Simulation summary

Formula	Symmetry	Case	Theory	Theoretical bandgap energy [eV]	lab value
orthorhombic NbHfTaC3	#44	-	AM05	0.00	-
MgLaZn2In	I-4m2	-	HISS	0.00	-
MgYIr2Ge2	P-3m1	-	HSE12s	0.00	-
orthorhombic FrLiHgTeSe	#20	-	WC	0.65	-
tetragonal RhPd3	#139	-	HSE06	0.00	-
Ag	Fm-3m	+2% uniaxial strain along [110]	HSE12s	0.00	unstrained Ag (Fm-3m): band gap = 0 eV (a metal, no gap)
monoclinic CdZnAl3InO8	#8	-	LDA	1.82	-
rhombohedral silver tantalate (AgTaO3)	#167	-	DD-RSH-CAM	4.43	-
orthorhombic LaNi2PC	#63	on the lattice of LaNi2PN	HISS+SOC	0.00	-
orthorhombic La2Y2O4TeSe	#38	-	PBEsol	2.09	-
monoclinic HfSTe	#12	-	HSE06	0.00	-
monoclinic InSbS4	#10	-	HSE06+D3	1.27	-
orthorhombic NbVNi2	#74	-	r2SCAN	0.00	-
cubic double perovskite lead indium niobate	-	-	PBEsol	2.48	-
FrPtF6	R-3m	-1% biaxial strain in the (0001) plane	vdW-DF-cx	0.00	-
rhombohedral CdAlSbSe	#160	-1% biaxial strain in the (0001) plane	HSE06	1.21	-
tetragonal BaGa2Ge2	#139	-	LDA (VWN)	0.00	-
HfSeTe	P-3m1	-	MGGAC	0.00	-
Ti2VMoN2	Imm2	-	HISS+SOC	0.00	-
monoclinic LaGaSe2	#4	+3% biaxial strain in the (001) plane	HSE06	1.11	-
orthorhombic InGaB2N4	#38	+1.2% uniaxial strain along [010]	HSE06	3.16	-
tetragonal Hf2NbAs	#123	-	SCAN+rVV10	0.00	-
trigonal Mg2Cd4S3Se3	#156	+2% biaxial strain in the (0001) plane	r2SCAN	1.62	-
tetragonal RbMgBi	#129	-	HSE06	0.88	-
β-mercury sulfide	#216	+1% uniaxial strain along [001], other dimensions held	optPBE-vdW	0.00	HgS (F-43m): optical gap = 0.54 eV (film, absorption edge from transmission and reflection)
CdZn2In2O6	R3m	at 10 GPa	HSE06	2.17	-
Ca6PtAg	Amm2	-	HSE12+SOC	0.00	-
monoclinic CsAgO2	#15	-	HSE06	2.85	-
rhombohedral Sr5In	#155	-	HSE12	0.00	-
tetragonal Ga5P2As3	#119	-	PBEsol	0.91	GaAs0.6P0.4 (alloy, F-43m): band gap = 1.91 eV (300 K)
tetragonal Sr2Cu2HgO2Se2	#139	-	HSE06	0.00	-
monoclinic ScInAl2N4	#12	-0.8% biaxial strain in the (100) plane	PBEsol	1.88	-